Within rVV10, Sn₃SeS₅ (No. 146) ([112̄0] axis strained uniaxially by -0.75%) is found to have a theoretical smallest direct gap of 1.053 eV.
Within RS-DDH, Sr₂Ta₂O₇ (strontium pyrotantalate) (No. 63) is found to have a theoretical smallest direct gap of 5.169 eV. When Sr2Ta2O7 (Cmcm) is measured, the band gap is 4.6 eV.
Within DD-r2SCANH+SOC, Ba₂Ga₂TaNbO₁₀ (No. 2) (+2.4% biaxial strain parallel to (001)) is found to have a theoretical smallest direct gap of 5.708 eV.
tetragonal YNbO4 (I41/a) was studied in HSE06, where its theoretical smallest direct gap equals 5.750 eV. As measured, YNbO4 (C2/c) has an optical gap of 4.3 eV (luminescence excitation spectrum).
Within HSEsol+SOC, AgCuO2 (C2/m) (remark: doubtful) is found to have a theoretical smallest direct gap of 0.932 eV.
PbPtO4 (I41md) (on the lattice of SnPtO4) was studied in DSH, where its theoretical smallest direct gap equals 3.143 eV.
Within PBEsol, Fr₅HCl₄ (No. 87) is found to have a theoretical smallest direct gap of 3.186 eV.
Within r2SCAN, ThTeF2 (Pmmn) (-1.6% uniaxial strain along [001]) is found to have a theoretical smallest direct gap of 1.721 eV.
Within LDA, Mg₂CdZnS₄ (No. 38) is found to have a theoretical smallest direct gap of 1.970 eV.
CdAlSbTe (No. 160) (fixed CdAlBiTe cell) was studied in mBJ, where its theoretical smallest direct gap equals 1.466 eV.
BaB₂HfO₆ (No. 148) was studied in HSE06, where its theoretical smallest direct gap equals 6.550 eV.
Within r2SCAN+rVV10, In₃AlAs₄ (No. 160) is found to have a theoretical smallest direct gap of 0.486 eV.
Within HISS+SOC, Na₂Ga₂OSe₃ (No. 5) (uniaxial strain ∥ [010]: +1%, transverse dimensions constant) is found to have a theoretical smallest direct gap of 3.411 eV.
In₄Ga₃As₇ (No. 160) was studied in HSE06, where its theoretical smallest direct gap equals 0.442 eV.
Within evGW0@r2SCAN, Ba₂ScO₃Cl (No. 129) is found to have a theoretical smallest direct gap of 5.309 eV.
Within r2SCAN+rVV10, InAl4N5 (R-3m) (at 12 GPa) is found to have a theoretical smallest direct gap of 4.197 eV. As measured, Al0.8In0.2N (alloy, P63mc) has a band gap of 4.24 eV (film, along c, 300 K, spectroscopic ellipsometry).